DFT results

Ru2CoCu (Pmm2); WC; magnetic moment 0.39 μ_B/atom
cesium hexafluorohafnate (P-3m1, trigonal); HSE06@PBE; calculated minimum direct band gap 10.04 eV
orthorhombic NbPO5 (Pnma), -1% uniaxial strain along [100]; PBEsol; a-axis length 11.22 angstrom; lattice parameter b 5.385 angstrom; c-axis length 6.758 angstrom; calculated density 3.315 g/cm^3; average distance from each atom to its closest neighbor 1.634 angstrom; shortest bond length from P to its first coordination sphere 1.526 angstrom [measured: NbPO5 (Pnma): a = 11.304, b = 5.316, c = 6.64 Å (diffraction, on the paper's own axes)]
YScGaN3 (Cm, monoclinic), +4.5% biaxial strain in the (001) plane; PET-MAD-S 1.6+D3(BJ) (machine-learned potential); strain-induced change in total energy 48.55 meV/atom; average in-plane stress (tensile positive) 13.23 GPa
Th2Al (I4/mcm); SevenNet-0 (machine-learned potential); atomic volume 28.2 Å^3/atom
K3TaO8 (I-42m, tetragonal), -1.5% biaxial strain in the (001) plane; WC; calculated band-gap energy 3.14 eV
L10 MnGa (P4/mmm), +1.5% biaxial strain in the (001) plane; PBE; density of electronic states g(E) within roughly 0.2 eV on either side of the Fermi level 0.488 states/eV per atom; average electron speed at the Fermi level 4.990 10⁵ m/s; DOS spin polarization near EF -29.97 %; maximum site-projected spin moment 2.537 μ_B; strain-induced change in total energy 3.959 meV/atom; average in-plane stress (tensile positive) 3.139 GPa
PbAl2HfO6 (P4/mmm, tetragonal); MS2; harmonic mean of the directional hole effective masses 0.443 m₀
CdTiO2Cl2 (Pmm2, orthorhombic); PBEsol0; calculated minimum direct band gap 4.129 eV
germanium; rev-vdW-DF2; atomic volume 24.1 Å^3/atom [measured: volume = 22.64 Å³/atom (298 K, diffraction)]
3R-niobium disulfide; PBE; calculated band-gap energy 0.00 eV [measured: NbS2 (2H, P63/mmc): band gap = 0 eV (a metal, no gap)]
PbSi2N4 (I-42d); GFN1-xTB (tight binding); K0 135 GPa
In2GaB2P5 (R3m, rhombohedral); PET-OMat-S (machine-learned potential) (remark: without LO-TO splitting); top zone-centre optical mode 711 cm^-1
YGaO3 (R32, rhombohedral); PBE; lowest optical phonon frequency at Γ (imaginary shown as negative) 121.6 cm^-1
wurtzite Si0.5Ge0.5 (P6_3mc, hexagonal), +2% biaxial strain in the (0001) plane; LDA; lowest optical phonon frequency at Γ (imaginary shown as negative) 56.61 cm^-1
thortveitite-type manganese pyrophosphate (C2/m, monoclinic), +0.5% biaxial strain in the (100) plane; HSE06; maximum site-projected spin moment 4.598 μ_B
ZrNbTi2Si4 (Pmm2, orthorhombic), at 10 GPa; PET-OMat-S (machine-learned potential); atomic volume 14.9 Å^3/atom
Ru5Ni (P-3m1, trigonal); SevenNet-l3i5 (machine-learned potential); second-order elastic constant C44 66.50 GPa; ν_VRH 0.365; longitudinal wave speed cL in a polycrystal 5.698 km s⁻¹; transverse elastic wave velocity in the polycrystal 2.630 km s⁻¹; ΘD (elastic) 368.3 K
NiSb2Te4, sheet; PBE; density of electronic states g(E) within roughly 0.2 eV on either side of the Fermi level 0.768 states/eV per atom
Pd3Ni3GeSi2 (P-6, hexagonal), +1% biaxial strain in the (0001) plane; PBE+rVV10L; density of electronic states g(E) within roughly 0.2 eV on either side of the Fermi level 0.266 states/eV per atom
ordered Mg0.75Cd0.25O (Pm-3m, cubic), +2% biaxial strain in the (001) plane, other dimensions held; PBEsol; average distance from each atom to its closest neighbor 2.198 angstrom; shortest bond length from Cd to its first coordination sphere 2.198 angstrom; longest Cd bond length in the first coordination shell 2.242 angstrom
WCo3PtFe3 (P-4m2, tetragonal); r2SCAN; density of electronic states g(E) within roughly 0.2 eV on either side of the Fermi level 0.630 states/eV per atom; DOS spin polarization near EF -50.63 %; maximum site-projected spin moment 2.886 μ_B
B2 WMo (Pm-3m); SCAN; formation energy from the elements -0.01 eV atom⁻¹
Sb4S3Se3 (Pmc21), +1.2% uniaxial strain along [001]; PBE+D3(BJ); longest S bond length in the first coordination shell 2.681 angstrom; average transverse strain -0.218 %
Cs2SiBrI5 (I4mm); B3LYP; calculated band-gap energy 1.35 eV
rubidium hexafluoronickelate(IV) (Fm-3m, cubic); HSE06; calculated band-gap energy 4.24 eV
InAlN2 (Cm), +0.8% biaxial strain in the (001) plane; PBEsol; longest Al bond length in the first coordination shell 2.000 angstrom; strain along the (001) plane normal -0.678 %
K2Cu2Cl3Br3 (Cm, monoclinic); PBEsol; formation energy from the elements -1.06 eV atom⁻¹
GaAlO3 (R32, rhombohedral), +1.5% biaxial strain in the (0001) plane; HSE06@PBE; calculated minimum direct band gap 5.551 eV [measured: GaAlO3 (alloy, R-3c): band gap = 6.45 eV (film, XPS energy-loss onset)]
HfSnS2Te2, free-standing 2D crystal, -1.5% uniaxial strain in its plane, at right angles to a shortest lattice vector; PBEsol (remark: doubtful); work function Φ 5.35 eV
WSSe (P-3m1, trigonal), +1.5% shear strain between [1-100] and [11-20]; GW (G0W0@PBE); calculated minimum direct band gap 2.173 eV [measured: WSSe (alloy, P63/mmc): optical gap = 1.77 eV (1 layer, micro-photoluminescence peak)]
CuO2 (Cmcm), at 20 GPa; r2SCAN+D3(BJ); dilatation ΔV/V -9.933 %